Calculated properties

At the DFT-r2SCAN level, GaSi (space group Pm-3m, no. 221) (remark: doubtful: it includes the strain energy of another functional's geometry) shows a ΔE<sub>f</sub> of 0.55 eV/atom. According to SCAN, Ca<sub>3</sub>PbSe<sub>4</sub> (space group Pmmm, no. 47) has a ΔE<sub>f</sub> of -1.85 eV/atom. According to DFT-PBEsol, Ge3STe2 (space group P-3m1) (remark: doubtful: it includes the strain energy of another functional's geometry) has a ΔE<sub>f</sub> of -0.13 eV/atom. According to vdW-DF, Hf2WS3Te3 (space group Cm) has a ΔE<sub>f</sub> of -0.95 eV/atom. At the PBE+U level, Eu<sub>6</sub>Pd<sub>6</sub>Si<sub>17</sub> (space group I-42m, no. 121) shows a ΔE<sub>f</sub> of -0.21 eV/atom. According to DFT-PBE, AuPdSn<sub>2</sub> (space group P-3m1, no. 164) has a ΔE<sub>f</sub> of -0.35 eV/atom. At the DFT-PBE level, Pb2ZrHfO6 (space group Pmm2) (remark: doubtful: it includes the strain energy of another functional's geometry) shows a ΔE<sub>f</sub> of -2.54 eV/atom. At the SevenNet-l3i5+D3(BJ) (machine-learned potential) level, SnGeSi2O8 (space group C2) shows a ΔE<sub>f</sub> of -2.14 eV/atom. At the TPSS level, ordered Ta<sub>0.25</sub>Nb<sub>0.75</sub>As<sub>0.5</sub>P<sub>0.5</sub> (space group Cm, no. 8) (remark: doubtful: it includes the strain energy of another functional's geometry) shows a ΔE<sub>f</sub> of -0.81 eV/atom. According to MACE-MPA-0 (machine-learned potential), IrRuSi<sub>4</sub> (space group R-3m, no. 166) has a ΔE<sub>f</sub> of -0.40 eV/atom. According to DFT-r2SCAN, Cd<sub>2</sub>Sb<sub>2</sub>Sr (space group P-3m1, no. 164) has a ΔE<sub>f</sub> of -0.65 eV/atom. At the WC level, ordered Ga<sub>0.75</sub>Al<sub>0.25</sub>P<sub>0.25</sub>As<sub>0.75</sub> (space group Cm, no. 8) shows a ΔE<sub>f</sub> of -0.38 eV/atom. In the lab, TiO2 (rutile, P42/mnm) shows a formation enthalpy of -945 kJ/mol (298.15 K). At the SevenNet-0 (machine-learned potential) level, titania (TiO<sub>2</sub>) (space group Pnma, no. 62) shows a ΔE<sub>f</sub> of -3.08 eV/atom. At the PET-MAD-S 1.6 (machine-learned potential) level, ordered Cd<sub>0.75</sub>Zn<sub>0.25</sub>S (space group Cm, no. 8) shows a ΔE<sub>f</sub> of -0.86 eV/atom. At the DFT-PBEsol level, C<sub>2</sub>NbSi (space group P6<sub>3</sub>mc, no. 186) shows a ΔE<sub>f</sub> of 0.14 eV/atom. At the r2SCAN+rVV10 level, ordered FeS<sub>0.25</sub>Te<sub>0.75</sub> (space group I4mm, no. 107) (remark: doubtful: it includes the strain energy of another functional's geometry) shows a ΔE<sub>f</sub> of -0.10 eV/atom. According to DFT-PBEsol, Ga5BP6 (space group Cm) has a ΔE<sub>f</sub> of -0.34 eV/atom. When La2Zn17 (R-3m) is measured, the formation enthalpy is -473 kJ/mol (give or take 0.036, at 298 K, by solution calorimetry in tin). According to DFT-PBEsol, La<sub>2</sub>Zn<sub>17</sub> (space group R-3m, no. 166) has a ΔE<sub>f</sub> of -0.27 eV/atom. According to r2SCAN+rVV10, TiSnS3Se (space group P3m1) has a ΔE<sub>f</sub> of -1.01 eV/atom. According to MACE-MPA-0+D3(BJ) (machine-learned potential), CO<sub>8</sub>Si<sub>2</sub>Sn (space group P3m1, no. 156) has a ΔE<sub>f</sub> of -1.97 eV/atom. At the DFT-r2SCAN level, LaNaO<sub>6</sub>Zr<sub>2</sub> (space group Fm-3m, no. 225) shows a ΔE<sub>f</sub> of -3.39 eV/atom. At the MACE-MPA-0+D3(BJ) (machine-learned potential) level, Ba<sub>2</sub>Br<sub>2</sub>O (space group Cmmm, no. 65) shows a ΔE<sub>f</sub> of -2.54 eV/atom. According to PET-OMat-S (machine-learned potential), Al<sub>6</sub>Sn (space group C2/m, no. 12) has a ΔE<sub>f</sub> of 0.08 eV/atom. According to DFT (LDA), MgPb<sub>2</sub>S<sub>2</sub>Se (space group Immm, no. 71) has a ΔE<sub>f</sub> of -0.81 eV/atom.